Simulation summary

crystal; space group; case; method; volume [Å³ per atom]; experiment
TiZr₂HfO₈; Amm2; -; SevenNet-l3i5 (machine-learned potential); 11.3; -
Al; Fm-3m; -; PBEsol; 16.2; volume = 16.60 Å³/atom (diffraction)
Sr₂RbCsCl₆; Amm2; (001)-plane biaxial strain: +0.5%; r2SCAN; 33.3; -
CuCoSbP; P3m1; (11-20)-plane biaxial strain: +1%; LDA; 15.2; -
ordered In₀.₅Ga₁.₅O₃; R3; (0001)-plane biaxial strain: +1.2%; GFN1-xTB (tight binding); 11.2; -
SnZnO2; P4mm; -; PBE+D3(BJ); 16.8; -
PbCdLa₂; Amm2; -; PBE; 33.2; -
α-tin; Fd-3m; -; GFN1-xTB (tight binding); 34.4; volume = 34.19 Å³/atom (diffraction)